Calculated properties

Crystal; Space group; Case; Method; Remark; Result; experiment
WRuSi; F-43m, no. 216; -; MACE-MPA-0 (machine-learned potential); -; "Hill-averaged shear modulus GH 78.80 GPa; isotropic Young's modulus in the Voigt–Reuss–Hill (VRH) scheme 215.3 GPa; elastic stiffness constant C11 353.8 GPa; elastic stiffness constant C12 225.8 GPa; elastic stiffness constant C44 90.57 GPa; Poisson's ratio from the Hill-averaged bulk and shear moduli 0.366"; -
HfNiGe; F-43m; -; PBE; -; computed smallest direct gap 1.278 eV; -
half-Heusler TiNiSi; -; +2.4% uniaxial strain parallel to [001]; PBEsol; -; "hole effective mass (harmonic mean over directions) 1.083 m_e; energy relative to the unstrained structure 5.204 meV atom⁻¹; uniaxial stress (tension positive) 5.075 GPa"; -
antifluorite potassium telluride; -; -; PET-OMAD-S (machine-learned potential); without LO-TO splitting; ω_max(Γ) 109 1/cm; -
L12-ordered Au3Cu; -; -; PBE; -; "electronic DOS in a window of about ±0.2 eV centered on the Fermi energy 0.315 states/eV per atom; ⟨vF⟩ 8.270 10⁵ m/s"; -
alpha-lithia; -; -; PBEsol; without LO-TO splitting; ω_max(Γ) 539 1/cm; highest zone-centre phonon 520 cm⁻¹ (antifluorite, powder, Raman spectroscopy)
rock-salt calcium telluride; -; under 1 GPa; LDA; -; hole effective mass (harmonic mean over directions) 0.280 m_e; -
iridium dioxide; P42/mnm, no. 136; -1.2% biaxial strain parallel to (001); SevenNet-0 (machine-learned potential); -; average volume per atom 10.9 Å³ per atom; unstrained IrO2 (P42/mnm): volume 10.68 Å³/atom (diffraction)
Ti2PtAl; P4/mmm, no. 123; -; MACE-MPA-0 (machine-learned potential); -; ΔHf -0.61 eV/atom; -
RuAl; P-6m2; -; PET-MAD-S 1.6 (machine-learned potential); without LO-TO splitting; ω_max(Γ) 359 1/cm; -
rock-salt lead(II) selenide; -; under 8 GPa; SCAN; -; average volume per atom 25.9 Å³ per atom; PbSe (Fm-3m) at ambient pressure: volume 28.71 Å³/atom (diffraction)
HfAg2In; Fm-3m, no. 225; with the lattice vectors of HfCu2In; MS2; -; "electronic DOS in a window of about ±0.2 eV centered on the Fermi energy 0.292 states/eV per atom; ⟨vF⟩ 7.910 10⁵ m/s"; -
AuAg2Ga; P-6m2, no. 187; -; PBEsol; doubtful; "electronic DOS in a window of about ±0.2 eV centered on the Fermi energy 0.311 states/eV per atom; ⟨vF⟩ 8.309 10⁵ m/s"; -
Ir3Rh; P-6m2, no. 187; -; PET-OMat-S (machine-learned potential); without LO-TO splitting; ω_max(Γ) 214 1/cm; -
1T-palladium ditelluride; -; -; WC+SOC; -; "electronic DOS in a window of about ±0.2 eV centered on the Fermi energy 0.496 states/eV per atom; ⟨vF⟩ 6.348 10⁵ m/s"; -
zircon (ZrSiO4); -; -; PBEsol; -; "Hill-averaged shear modulus GH 101.6 GPa; isotropic Young's modulus in the Voigt–Reuss–Hill (VRH) scheme 264.3 GPa; elastic stiffness constant C11 406.1 GPa; elastic stiffness constant C12 68.03 GPa; elastic stiffness constant C13 149.6 GPa; elastic stiffness constant C33 465.4 GPa"; shear modulus 109.3 GPa (single crystal, 295 K, Voigt-Reuss-Hill average of measured adiabatic elastic constants), Young's modulus 172 GPa (zircon, approximate), C11 423.7 GPa (ultrasonic pulse superposition and phase comparison), C12 70.3 GPa (zircon, single crystal, set iii of three), C13 150.2 GPa (zircon), C33 489.3 GPa (zircon, single crystal, 298 K, nonmetamict)
NbAsP; Cm; -; LDA; -; computed energy gap 0.00 eV; -
TaNb2CN2; P-6m2, no. 187; -; PBEsol; -; "cell length a 2.962 Å; c-axis lattice parameter 8.561 Å; density 10.38 g/cm3; mean distance to the closest neighbouring atom 2.211 Å"; -
NbWMo2; Fm-3m; -; r2SCAN; -; average volume per atom 16.2 Å³ per atom; -
BeZnSeTe; P3m1, no. 156; -; PET-OMat-S+D3(BJ) (machine-learned potential); -; "Hill-averaged shear modulus GH 31.82 GPa; isotropic Young's modulus in the Voigt–Reuss–Hill (VRH) scheme 81.52 GPa; elastic stiffness constant C11 108.2 GPa; elastic stiffness constant C12 43.40 GPa; elastic stiffness constant C13 29.82 GPa; elastic stiffness constant C33 136.9 GPa"; -
Hf2CO; R3m, no. 160; -; PBEsol; -; product of resistivity and electron mean free path along the c direction 14.07 10⁻¹⁶ Ω m²; -
Y3PbS4; Pm-3m, no. 221; -; PET-OMAD-S (machine-learned potential); -; "transverse elastic wave velocity in the polycrystal 2.251 km/s; Debye temperature derived from elastic moduli 270.0 K"; -
MoTaW2; P4mm, no. 99; -; r2SCAN; -; "ρ × λ (directional average) 8.908 10⁻¹⁶ Ω m²; ρλ perpendicular to the c-axis 8.917 10⁻¹⁶ Ω m²; product of resistivity and electron mean free path along the c direction 8.891 10⁻¹⁶ Ω m²; Poisson's ratio from the Hill-averaged bulk and shear moduli 0.304; vL (polycrystal) 5.203 km/s; transverse elastic wave velocity in the polycrystal 2.761 km/s"; -
hcp scandium; P63/mmc, no. 194; under 3 GPa; r2SCAN; -; computed energy gap 0.00 eV; Sc (P63/mmc) at ambient pressure: band gap 0 eV (a metal, no gap)
TiMoN; P3m1; -; r2SCAN; -; Debye temperature derived from elastic moduli 615.3 K; -
delta-niobium dihydride; -; +1.2% uniaxial strain parallel to [001]; PBEsol; -; "density 6.809 g/cm3; mean distance to the closest neighbouring atom 1.959 Å; shortest bond length from Nb to its first coordination sphere 1.959 Å; longest Nb bond length in the first coordination shell 1.959 Å; mean strain normal to the load axis -0.398 %"; -
TaVAl6; Cmmm, no. 65; -; PBE; -; ΔHf -0.30 eV/atom; -
Heusler ZrAu2In; -; -; LDA (VWN)+SOC; doubtful; ⟨vF⟩ 6.918 10⁵ m/s; -
Hf2Ge; I4/mcm, no. 140; +1.2% biaxial strain parallel to (001); PBE; -; average volume per atom 20.0 Å³ per atom; -
magnesium bismuthide; C2/m, no. 12; -; LAK; -; computed energy gap 0.00 eV; Mg3Bi2 (amorphous): optical gap 0.26 eV (film, 85 K, as deposited, unannealed, optical absorption)
L12 MgAg3; -; -2.4% biaxial strain parallel to (001); PBEsol; doubtful: the k-mesh, or the interpolation on it, may be too coarse; "density 8.620 g/cm3; longest Ag bond length in the first coordination shell 2.904 Å; ε⊥ (normal to the (001) plane) 3.706 %"; -
α-cristobalite GeO2; P41212; -; PBE; -; K0 21 GPa; GeO2 (rutile structure, P42/mnm): bulk modulus 257.6 GPa (298 K, adiabatic)